Simulation summary

With PBEsol, we obtain for cubic ordered HgSe0.25S0.75 in No. 215 a mean phonon thermal conductivity κph at a temperature of 300 K of 1.070 W/m-K and an isotopically pure lattice thermal conductivity κ_pure at 300 K, averaged over x, y and z of 1.073 W/m-K.
In the lab, unstrained Bi2O2Se (I4/mmm) shows a volume of 18.49 Å³/atom (diffraction). With r²SCAN, we obtain for tetragonal bismuth oxyselenide (Bi2O2Se) in No. 139 (uniaxial strain ε = +1% along [100]) a V/N of 18.7 Å^3/atom.
Calculations on orthorhombic ordered BeCdS0.5Te1.5 in No. 25 with PBEsol yield a formation energy of -0.39 eV/atom.
With LDA, we obtain for AlSiCN in P3m1 (+2.4% biaxial strain in the (0001) plane) a V/N of 10.6 Å^3/atom.
With r²SCAN, we obtain for tetragonal Au3CuCl4 in No. 121 (remark: without LO-TO splitting) a highest optical phonon frequency at Γ of 234 1/cm.
With HSE06, we obtain for rhombohedral RbIrSe2 in No. 160 a calculated min. direct gap of 2.134 eV.
Calculations on orthorhombic YPdZn2Al in No. 44 with r²SCAN yield a bulk modulus B0 of 96 GPa.
With PBEsol, we obtain for tetragonal Li2TlGaSe4 in No. 82 a static relative permittivity of 11.1.
Calculations on tetragonal Ta4AlW5 in No. 123 (biaxial ε∥ = +0.5%, (001) plane) with PBEsol yield a V/N of 16.4 Å^3/atom.
Calculations on monoclinic ordered Mo0.5W0.5Au5 in No. 12 with PBEsol yield a magnetic moment per atom of 0.10 μB/atom.
With PBEsol, we obtain for Cd2Hg4Se5S in Cm a bulk modulus B0 of 53 GPa.
With PBEsol, we obtain for monoclinic KNa2POS3 in No. 8 (biaxial ε∥ = +4.5%, (001) plane) a V/N of 21.7 Å^3/atom.
Calculations on tetragonal TiPtNiZn in No. 119 (uniaxial strain ε = -1.5% along [100]) with HSE06 yield a lowest q = 0 optical phonon frequency ν_opt (minus sign if imaginary) of 140.3 1/cm.
With HSE03, we obtain for trigonal ordered Cd0.5Mg0.5Se0.25Te0.75 in No. 156 a V/N of 32.8 Å^3/atom.
With PBEsol, we obtain for trigonal LaCoPoO6 in No. 149 (biaxial ε∥ = +3%, (0001) plane) a V/N of 13.8 Å^3/atom.
Experiment gives unstrained AgGaSe2 (I-42d) a band gap of 1.83 eV. With HSE06, we obtain for tetragonal silver gallium diselenide (AgGaSe2) in No. 115 (uniaxial strain ε = +0.8% along [110]) a calculated energy gap of 0.92 eV.
With PBEsol+DMFT, we obtain for Nb2In in I4/mmm a largest lasting magnetic moment of any d shell in the paramagnetic regime of 0.131 μ_B, a max. instantaneous d moment of 1.754 μ_B and a m*/m_band of 1.135.
Calculations on rhombohedral Na2AgRhCl6 in No. 146 with HSE06 (remark: without LO-TO splitting) yield a highest optical phonon frequency at Γ of 317 1/cm.
With vdW-DF2, we obtain for monoclinic ordered ZnSnSe1.5Te0.5 in No. 8 (remark: doubtful) a hole conductivity effective mass (directional harmonic mean) of 0.571 m_0.
Calculations on monoclinic K2SnZn2Te4 in No. 12 with PBEsol (remark: doubtful) yield a static relative permittivity of 21.1.
Calculations on cubic NbPtGa in No. 216 (uniaxial strain ε = +1% along [001]) with PET-OMAD-S (machine-learned potential) yield an elastic strain energy of 0.713 meV atom⁻¹ and a uniaxial stress σ (positive in tension) of 1.259 GPa.
Calculations on monoclinic SrGeP2O8 in No. 12 (uniaxial strain ε = +1% along [010]) with optB88-vdW yield a calculated energy gap of 4.45 eV.
Calculations on orthorhombic Nb4Mo3Pt in No. 47 with r²SCAN yield a V/N of 16.7 Å^3/atom.
With rVV10, we obtain for triclinic Ta2AgCl12 in No. 2 a formation energy of -1.34 eV/atom.
With HSE06, we obtain for tetragonal AgCo2BO4 in No. 121 (remark: not the ground state) a hole conductivity effective mass (directional harmonic mean) of 1.382 m_0 and a largest single-site spin moment (m_max) of 2.616 μ_B.
With PBEsol, we obtain for ZrAu2Zn in P4/mmm a bulk modulus B0 of 144 GPa.
With HSE06, we obtain for rhombohedral ordered Mg0.5Cd0.5Se in No. 160 (uniaxial strain ε = -2.4% along [0001]) a V/N of 27.3 Å^3/atom.
With PBEsol, we obtain for trigonal Ca3Zn5S5Se3 in No. 156 a hole conductivity effective mass (directional harmonic mean) of 0.398 m_0.
With PET-OMat-S (machine-learned potential), we obtain for orthorhombic ordered In0.5Ga0.5S in No. 31 (remark: doubtful: it relaxed to a cell whose proportions differ from the given one's by over 8%) a V/N of 25.3 Å^3/atom.
Calculations on tetragonal BeCd3O4 in No. 121 with HISS yield a calculated energy gap of 2.52 eV.
In the lab, CO2 (alpha-CO2 (cubic), Pa-3) shows a highest zone-centre phonon of 2344 cm⁻¹ (film, 65 K, infrared transmission spectroscopy). With HSE06+D3, we obtain for tetragonal carbon dioxide (CO2) in No. 136 (under 2 GPa) (remark: without LO-TO splitting) a highest optical phonon frequency at Γ of 2436 1/cm.
Calculations on tetragonal Ti3ReNi2 in No. 123 (uniaxial strain ε = -3% along [100]) with MACE-MPA-0 (machine-learned potential) yield a V/N of 14.1 Å^3/atom.